Calculated properties

With optB86b-vdW, we obtain for SnInAg<sub>2</sub>Ba (I-4m2, no. 119) an energy of formation of -0.3 eV/atom.
With optB88-vdW, we obtain for Mo<sub>2</sub>NbTa<sub>3</sub> (P4/mmm, no. 123) a density of states within about 0.2 eV of the Fermi level of 0.972 states/eV per atom.
With HSE06, we obtain for Au<sub>2</sub>Zr<sub>3</sub>Hf (P4mm, no. 99) an energy of formation of -0.5 eV/atom.
Calculations on SnSrO<sub>2</sub> (Pmmn, no. 59) with WC yield an energy of formation of -2.1 eV/atom.
Calculations on L12 CrPd3 (Pm-3m) with r2SCAN yield a lattice constant a of 3.894 Å, a density of 10.44 g/cm³, a mean distance to the nearest neighbour of 2.753 Å, a shortest distance from Pd to its first shell of neighbours of 2.753 Å and a longest distance from Pd to its first shell of neighbours of 2.753 Å.
Calculations on SrAg<sub>4</sub>P<sub>2</sub> (R-3m, no. 166) with MS-B86bl yield an energy of formation of -0.3 eV/atom.
Calculations on Cd<sub>3</sub>Mg<sub>2</sub>S<sub>3</sub>Te<sub>2</sub> (R3m, no. 160) (under uniaxial strain of -1.6% in the [11-20] direction) with HSE06 yield a lattice constant a of 4.305 Å, a lattice constant c of 53.14 Å, a density of 4.357 g/cm³, a mean distance to the nearest neighbour of 2.568 Å, a shortest distance from S to its first shell of neighbours of 2.447 Å and a longest distance from S to its first shell of neighbours of 2.597 Å.
Calculations on RuV<sub>5</sub>Si<sub>2</sub> (P-4m2, no. 115) (same cell size and shape as V<sub>5</sub>RuGe<sub>2</sub>) with HSE06 yield a density of states within about 0.2 eV of the Fermi level of 0.369 states/eV per atom.
Calculations on AlScGa<sub>6</sub>O<sub>12</sub> (R-3, no. 148) with BEEF-vdW yield a mean electron mass of 0.27 m_e.
Calculations on Al<sub>2</sub>CuSbSe<sub>2</sub> (I-4m2, no. 119) with PET-OMAD-S (machine-learned potential) yield a shear modulus (Hill average) of 24.24 GPa, a Young's modulus (Hill average) of 64.40 GPa, an elastic constant C11 of 106.2 GPa, an elastic constant C12 of 32.94 GPa, an elastic constant C13 of 52.92 GPa and an elastic constant C33 of 74.97 GPa.
With PBEsol, we obtain for Cd<sub>2</sub>BaCs<sub>2</sub>Se<sub>4</sub> (C2/m, no. 12) (under uniaxial strain of +1.2% in the [100] direction) (remark: without LO-TO splitting) a top optical phonon of 193 cm-1.
With PET-MAD-S 1.6 (machine-learned potential), we obtain for Cu<sub>2</sub>Ru<sub>3</sub>Mo (P4/mmm, no. 123) an elastic constant C44 of 138.7 GPa, a Poisson's ratio (Hill average) of 0.347, a longitudinal speed of sound in a polycrystal of 5.314 km/s, a transverse speed of sound in a polycrystal of 2.574 km/s and an elastic Debye temperature of 363.5 K.
Calculations on Zr<sub>6</sub>CO<sub>2</sub> (P-31m, no. 162) with PBEsol+U yield a density of states within about 0.2 eV of the Fermi level of 0.925 states/eV per atom.
With SCAN+rVV10, we obtain for LiMgHgAs (F-43m) an energy of formation of -0.5 eV/atom.
Calculations on Cu<sub>3</sub>AsS<sub>4</sub> (P-43m, no. 215) (ε = +2% along [110], all other strain components zero) with PBEsol yield a density of states within about 0.2 eV of the Fermi level of 0.343 states/eV per atom, an energy relative to the unstrained cell of 2.714 meV/atom and a uniaxial stress, positive in tension of 2.418 GPa.
Calculations on TiZrBa<sub>2</sub>N<sub>4</sub> (P4mm, no. 99) (under biaxial strain of +2.4% in the (001) plane, other dimensions fixed) with DD-RSH-CAM yield a theoretical band gap of 2.4 eV.
Calculations on NiFeSi<sub>2</sub> (P4/mmm, no. 123) with HSE06 yield a transverse speed of sound in a polycrystal of 2.386 km/s and an elastic Debye temperature of 364.5 K.
Calculations on CuNbSe<sub>2</sub> (P6<sub>3</sub>mc, no. 186) with v2-sregTM yield a theoretical band gap of 0.0 eV.
With BEEF-vdW, we obtain for GeS2 (I-42d) (at 4 GPa) a volume of 22 Å³/atom. When GeS2 (I-42d) at ambient pressure is measured, the volume is 22.88 Å³/atom (diffraction).
Calculations on Pt5Zn (P4/mmm) with LDA yield a theoretical band gap of 0.0 eV.
With rVV10, we obtain for Nb<sub>3</sub>Te<sub>2</sub> (I4/mmm, no. 139) (+2% biaxial strain parallel to (001)) (remark: without LO-TO splitting) a top optical phonon of 252 cm-1.
Calculations on ScLa<sub>4</sub> (R-3m, no. 166) (at 1 GPa) with r2SCAN yield a lowest optical phonon at the zone centre (negative if imaginary) of 24.69 cm⁻¹.
With PET-OMAD-S (machine-learned potential), we obtain for Y2GaAl (P4/mmm) a volume of 22 Å³/atom.
Calculations on K4OBr2 (I4/mmm) with PBEsol yield a theoretical smallest direct gap of 1.004 eV.
Calculations on TiTaCo2Si2 (Amm2) (-3.6% biaxial strain in the (010) plane, other dimensions held) with r2SCAN (remark: without LO-TO splitting) yield a top optical phonon of 489 cm-1.
With HSE06, we obtain for InAl4AsSb4 (R3m) (+0.75% uniaxial strain along [11-20]) a theoretical smallest direct gap of 0.500 eV.
With HSE06, we obtain for Ru<sub>4</sub>SrBaGe<sub>2</sub>AsP (Amm2, no. 38) a density of states within about 0.4 eV of the Fermi level of 0.321 states/eV per atom, a shear modulus (Hill average) of 61.55 GPa, a Young's modulus (Hill average) of 145.5 GPa, a highest zone-centre vibration of the computed cell of 399.8 cm⁻¹, an energy of mixing from Sr2Ru4Ge2AsP and Ba2Ru4Ge2AsP in the Amm2 structure of 12.50 meV/atom and a Poisson's ratio (Hill average) of 0.182.
Calculations on Ag2CdGeS4 (I-4) with LDA yield a lowest optical phonon at the zone centre (negative if imaginary) of 27.32 cm⁻¹.
Calculations on SnPbIn<sub>2</sub>Rb<sub>2</sub> (P4mm, no. 99) (+3.6% [001]/[110] shear strain) with r2SCAN yield a mean distance to the nearest neighbour of 3.268 Å, a shortest distance from Rb to its first shell of neighbours of 3.691 Å and a longest distance from Rb to its first shell of neighbours of 4.107 Å.
Calculations on RuFrF<sub>6</sub> (R-3, no. 148) with HSE06 (remark: doubtful: two programs disagree under PBEsol) yield an energy of formation of -2.3 eV/atom.
With PET-OMat-S (machine-learned potential), we obtain for Cd<sub>3</sub>MgS<sub>4</sub> (P3m1, no. 156) an energy of formation of -0.8 eV/atom.
Calculations on TaAl2 (Pmmn) with HISS yield a theoretical band gap of 0.0 eV.